Ga3AlP2As2 (Cm), -1.5% uniaxial strain along [001]
functional: DFT-PBE
ΔE vs. the undeformed cell: 1.826 meV atom⁻¹
uniaxial stress (tension positive): -1.754 GPa

hexagonal As1 B4 N3 (P-6m2, no. 187)
functional: PBE+D3(BJ)
theoretical density: 2.914 g/cm³
⟨d_NN⟩: 1.617 angstrom
length of lattice vector a: 2.801 angstrom
unit-cell parameter c: 13.43 angstrom
As-site bond length averaged over the 3 nearest neighbours: 1.617 angstrom

monoclinic Al2 B4 N5 P1 (Cm, no. 8)
functional: rev-vdW-DF2
DOS within ~0.4 eV of E_F: 0.086 states/eV per atom

orthorhombic Co1 Ge3 Pd2 Ti3 (Amm2, no. 38)
functional: MACE-MPA-0 (machine-learned potential)
formation enthalpy: -0.66 eV per atom

orthorhombic Li2 O3 Ti1 (Immm, no. 71), +2.25% shear strain between [001] and [100]
functional: DFT-PBE
ΔE vs. the undeformed cell: 0.428 meV atom⁻¹
shear stress: 0.722 GPa

Ba2ZrTiO6 (Fm-3m), at 5 GPa
functional: DFT (LDA)
volume per atom: 12.9 Å³ per atom

TaWN2 (P3m1), +3% biaxial strain in the (11-20) plane
functional: DFT-PBE
volume per atom: 12.8 Å³ per atom

hexagonal CdTe
functional: hybrid DFT (HSE06)
calculated lowest direct bandgap: 1.218 eV
experiment: CdTe (P63mc): band gap = 1.47 eV (film, UV-Vis absorption)

monoclinic Cd3 Ni3 Te4 (Pm, no. 6)
functional: DFT-PBE
calculated bandgap: 0.00 eV

monoclinic Hf1 Ir1 Mo2 O8 (C2/m, no. 12)
functional: PET-OMat-S (machine-learned potential)
volume per atom: 11.9 Å³ per atom

CsCl-type AgI
functional: vdW-DF
volume per atom: 31.2 Å³ per atom
experiment: AgI (P6mm): volume = 34.45 Å³/atom (diffraction)

Mo1 S2, sheet
functional: RPBE
conduction-band effective mass: 0.45 m_0

O'3-NaNiO2 (C2/m), -3.6% biaxial strain in the (001) plane
functional: DFT (r2SCAN)
magnetization M: 0.25 μB per atom

rhombohedral Hg1 K4 P2 (R-3m, no. 166)
functional: PET-OMat-S (machine-learned potential)
volume per atom: 36.6 Å³ per atom
experiment: volume = 35.78 Å³/atom (diffraction)

In1 Sb1
functional: DFT-PBE
bulk modulus B_0: 37 GPa
experiment: bulk modulus = 47 GPa (zincblende)

L12 LuGa3
functional: DFT (LDA)
DOS within ~0.2 eV of E_F: 0.377 states/eV per atom

Sr3Nb2O8 (R-3m)
functional: PET-MAD-S 1.6 (machine-learned potential)
remark: doubtful: the cell is unstable against strain in DFT
C11: 109.5 GPa
C12: 48.73 GPa
C13: 73.64 GPa
C33: 217.3 GPa
C44: -1.17 GPa

AgInSTe (R3m)
functional: DFT-PBEsol
length of lattice vector a: 3.961 angstrom
unit-cell parameter c: 19.93 angstrom
theoretical density: 7.036 g/cm³
⟨d_NN⟩: 2.758 angstrom

monoclinic Pt3 Se4 Te2 (C2/m, no. 12)
functional: DFT-PBE
length of lattice vector a: 6.739 angstrom
cell parameter along the b axis: 11.66 angstrom
unit-cell parameter c: 5.371 angstrom
theoretical density: 9.099 g/cm³
⟨d_NN⟩: 2.582 angstrom
angle between the a and c axes of the conventional cell: 91.18 °

monoclinic Cd4 S3 Se1 (Cm, no. 8), at 2 GPa
functional: DFT-PBE
length of lattice vector a: 15.48 angstrom
cell parameter along the b axis: 4.196 angstrom
unit-cell parameter c: 7.264 angstrom
theoretical density: 4.978 g/cm³
⟨d_NN⟩: 2.553 angstrom
shortest Se–neighbor distance in the first coordination shell: 2.622 angstrom

cubic Li1 Mg2 Pt1 (Fm-3m, no. 225), +0.5% biaxial strain in the (001) plane
functional: DFT-PBE
lowest zone-centre optic mode frequency (negative when imaginary): 151.8 cm^-1

rhombohedral Cd1 O6 Si2 Zn1 (R3, no. 146), +1.5% biaxial strain in the (0001) plane
functional: DFT-PBEsol
ΔE vs. the undeformed cell: 6.104 meV atom⁻¹
average in-plane normal stress (+ tensile, − compressive): 6.859 GPa

Pd3PtGe2Ga2 (Pm)
functional: DFT (r2SCAN)
electronic density of states at the Fermi level N(E_F): 0.243 states/eV per atom

tetragonal Br6 Cs2 Pb1 Zn1 (P4/mmm, no. 123)
functional: PET-OMat-S (machine-learned potential)
volume per atom: 37.8 Å³ per atom